Within r2SCAN+D4, NO3Cl (space group P21) is found to have a formation energy from the elements of -0.1 eV/atom.

Within r2SCAN+rVV10, Ba₃Gd₂Th₅As₁₀ (space group R-3m) is found to have a calculated band gap of 0.0 eV.

Within r2SCAN+rVV10, Ba2HgGe (space group Fm-3m) is found to have a calculated density of 6.79 g/cm3, a decomposition energy (negative if stable) of 14 meV per atom, an E_coh of 2.97 eV/atom and a DOS at the Fermi level of 0.05 per eV per atom.

Within GGA-PBE, Np₂Pd₂In (space group P4/mbm) is found to have a maximum atomic magnetic moment μ_max of 3.52 μ_B, a volume magnetization μ_0M of 0.00 T, an unsigned degree of spin polarisation at E_F of 0.0 % and a FM stabilisation energy against the most favourable competing order of -51 meV per magnetic atom.

Within r²SCAN, Y₃GaGe (space group Pnma) is found to have a formation energy from the elements of -0.8 eV/atom.

Within r²SCAN, NaInCr₄Te₈ (space group F-43m) is found to have a calculated density of 5.54 g/cm3 and an E_coh of 3.07 eV/atom.

Within r²SCAN, NaZn2InTe4 (space group I-42m) is found to have a formation energy from the elements of -0.6 eV/atom.

ReOs (space group Pnma) was studied in GGA-PBE, where its cell volume per atom equals 15 Å³ per atom.

AgP₄Br (space group P-1) was studied in HSE, where its calculated minimum direct band gap equals 1.22 eV.

La₂NiMnO₆ (space group Fm-3m) was studied in GGA-PBE, where its net magnetic moment μ equals 0.5 Bohr magnetons per atom. Experiment gives La2NiMnO6 (P21/c) a saturation moment per atom of 0.42 μB (polycrystal, magnetization at 5 K).

Within r²SCAN, Mn₃FeSnSb (space group Pmm2) is found to have a calculated density of 7.15 g/cm3, a decomposition energy (negative if stable) of 53 meV per atom, an E_coh of 3.41 eV/atom and a DOS at the Fermi level of 0.33 per eV per atom.

Within GGA-PBEsol, LaHf3N5 (space group Cm) is found to have a calculated density of 9.79 g/cm3.

Within GGA-PBE, CsCl-type LiAg is found to have a net magnetic moment μ of 0.0 Bohr magnetons per atom.

Within r2SCAN+rVV10, Cs₂PdPb₄ (space group I4/mcm) is found to have a cell volume per atom of 42 Å³ per atom.

Within r2SCAN+rVV10, KMn₂Ta₂N₅ (space group Cmc2₁) is found to have a current spin polarization along the optimal direction of 0.0 %, a largest altermagnetic band splitting of 0.00 eV, an average altermagnetic spin splitting of 0.000 eV and an energy of the lowest non-altermagnetic order relative to the lowest altermagnetic order of -7.1 meV per magnetic atom.

Within HSE06 with spin-orbit coupling, Cs2ZnSn (space group Cmcm) is found to have a calculated band gap of 1.1 eV.